First-principles data

[HSE06@PBE] LiAsSe2 [C2/m, monoclinic], (1 1 0) facet, 16.2 Å film (remark: doubtful: the cells may differ in a second way, such as a distortion that only some of them made, so their differences needn't come from the stated change): computed E_g^dir = 0.711 eV [expt.: bulk LiAsSe2 (Cc): band gap 1.11 eV (powder)]
[PBE] InGa2Al3N6 [P3m1], Cd substituting for Ga (site 2 of 2), 1 in 6 (remark: doubtful): energy of substitution = 3.5 eV
[PBE] SiC [I-4m2, tetragonal], neutral point defect V(C), under +1% of biaxial strain in the (001) plane, 32-atom cell: net magnetic moment of the simulation cell (spin only) = 1.938 μB, largest on-site spin moment = 0.067 μB
[PBE] vacancy-ordered double perovskite Cs2TeBr6 [Fm-3m, cubic]: enthalpy of formation = -1.2 eV atom⁻¹
[PBE+D3(BJ)] ordered K0.25Na0.75I [Pm-3m, cubic], point defect Te(I) (next to 6 Na), 1 in 16: net magnetic moment of the simulation cell (spin only) = 1 μB, largest on-site spin moment = 0.308 μB
[rSCAN] W2GeSi3 [Amm2], (010) surface, 4.6 Å film (remark: doubtful: it includes the strain energy of another functional's geometry): surface energy = 2.1 J m-2
[PBEsol] Ni2GeSi [Pmc21], (010) surface, 11.2 Å film: work function Φ = 4.5 eV
[PBEsol] ordered Si0.5Ge0.5 [P6_3mc, hexagonal], neutral point defect V(Si) (site 1 of 2), 32-atom cell, Ge-rich (remark: doubtful): ΔE_f = 2.2 eV
[PET-MAD-S 1.6+D3(BJ) (machine-learned potential)] ZrHf3SSe7 [Cm, monoclinic] (remark: without LO-TO splitting): highest-frequency Γ mode without LO–TO splitting = 290 cm^-1
[rVV10] Mo2W2S7Te [Cm, monoclinic], neutral point defect V(S) (site 2 of 7), 24-atom cell: mean radial displacement of the defect's first coordination shell (positive outward) = -0.032 Å, displacement d_max of the most displaced host atom = 0.044 Å
[PBE] ordered InP0.5As0.5 [P1, triclinic], point defect Cd(In) (site 2 of 6), 1 in 12: cell parameter a = 4.279 Å, lattice constant b = 7.404 Å, cell length c = 11.33 Å, average of the 4 shortest interatomic distances from the doping site = 2.607 Å, ΔV_atom/V_atom = -0.523 %
[PBE] InAl5As6 (indium aluminum arsenide) [P-3m1, trigonal], point defect P(As) (site 2 of 3), 1 in 18: near-Fermi-level density of states (DOS, window half-width ≈ 0.4 eV) = 0.297 states/eV per atom
[optB88-vdW] MoTaS3Te [P3m1, trigonal], neutral point defect Te(Mo), 24-atom cell, from the pure elements (remark: doubtful: it includes the strain energy of another functional's geometry): ΔE_f = 5.1 eV
[PBEsol] hcp Ge, (0001) facet, 5.0 Å film: surface energy = 0.3 J m-2 [expt.: Ge (Fd-3m): surface energy 1.06 J/m² ({111} implied)]
[PET-OMat-S (machine-learned potential)] Y3TiCd5Si6 [P31m]: compression modulus = 69 GPa
[PBE] intermetallic HfZr2Ni3Sn3 [Imm2, orthorhombic]: atomic volume = 19 A^3/atom